MoSi2-type Ti2Pd (space group I4/mmm); EAM (force field); volume per atom 17 Å3/atom; vs expt.: volume 16.00 Å³/atom (diffraction)
Hf<sub>2</sub>Al (space group I4/mcm); r2SCAN meta-GGA; volume per atom 20 Å3/atom